Calculated properties

Within DFT-PBEsol, wolframite-type MgMoO₄ (external pressure of 6 GPa) is found to have a volume of 10.4 Å³ per atom. In experiments on MgMoO4 (C2/m) at ambient pressure, the volume is 13.23 Å³/atom (293 K, diffraction). Sc₄PAsBi₂ in P2/m (external pressure of 1 GPa) was studied in DFT (LDA), where its volume equals 21.4 Å³ per atom. Sn₃GeS₂Se₆ in P3m1 (-0.8% equibiaxial strain in (0001)) was studied in MACE-MPA-0+D3(BJ) (machine-learned potential), where its volume equals 23.7 Å³ per atom. Ag₂CuSbTe₄ in I4̄2m was studied in DFT-r2SCAN, where its volume equals 31.3 Å³ per atom. Within DFT-HSE06, PtRh₃ in Pmm2 is found to have a volume of 14.0 Å³ per atom. MgZnSi₂P₄ in I4̄ was studied in DFT-PBEsol, where its volume equals 19.7 Å³ per atom. Within MACE-MPA-0 (machine-learned potential), Mo₃Rh₂Pt in P6̄m2 is found to have a volume of 15.0 Å³ per atom. Within DFT-PBEsol, Na2PbSnCl6 in R3 (-3% uniaxial strain along [0001]) is found to have a volume of 27.7 Å³ per atom. ordered In₀.₇₅Al₀.₂₅As in P3m1 (+1.5% equibiaxial strain in (0001)) was studied in DFT-r2SCAN, where its volume equals 27.6 Å³ per atom. Within PET-OMAD-S+D3(BJ) (machine-learned potential), 2H-WSe₂ is found to have a volume of 18.8 Å³ per atom. Experiment gives WSe2 (P63/mmc) a volume of 20.15 Å³/atom (diffraction). Within r2SCAN-L, TaAlC₂ in P4/mmm is found to have a volume of 10.5 Å³ per atom. Sc₃CuNi₂ in P4/mmm was studied in DFT-HSE06, where its volume equals 16.3 Å³ per atom. Within DFT-PBEsol, AlSiS₃ in P3̄1m is found to have a volume of 19.0 Å³ per atom. ZrTaV2Ge2 in P4mm was studied in DFT-PBEsol, where its volume equals 15.6 Å³ per atom. Within DFT-r2SCAN, La₂Co₃AgSi₄ in C222 is found to have a volume of 17.1 Å³ per atom. Within MACE-MPA-0 (machine-learned potential), tetragonal SiS₂ (-1.6% equibiaxial strain in (100)) is found to have a volume of 22.7 Å³ per atom. Measurements on unstrained SiS2 (I-42d) find a volume of 21.34 Å³/atom (diffraction). Within r2SCAN+D3(BJ), ordered Cd₀.₇₅Hg₀.₂₅S in P4̄3m is found to have a volume of 25.2 Å³ per atom. Within DFT-PBEsol, Sc3Sb2S in Immm is found to have a volume of 21.9 Å³ per atom. open-framework Si (Si24) in Cmcm (-0.5% biaxial strain in the (010) plane) was studied in GFN1-xTB (tight binding), where its volume equals 23.6 Å³ per atom. In the lab, unstrained Si (Fd-3m) shows a volume of 20.02 Å³/atom (300 K, diffraction). HgHfCl6 in R-3 (+3% uniaxial strain along [0001]) was studied in PET-OMat-S (machine-learned potential), where its volume equals 27.3 Å³ per atom. Ge4RuP4 in P1 (+1.5% biaxial strain in the (001) plane) was studied in PET-MAD-S 1.6 (machine-learned potential), where its volume equals 18.7 Å³ per atom. Te₂SeSO₈ in Cm (+3% equibiaxial strain in (010)) was studied in DFT-r2SCAN, where its volume equals 16.3 Å³ per atom. Within r2SCAN+D3(BJ), Sc2CH2 in P-3m1 is found to have a volume of 10.6 Å³ per atom. Within DFT-HSE06, YFe₂Si₂ in Fmmm is found to have a volume of 14.6 Å³ per atom.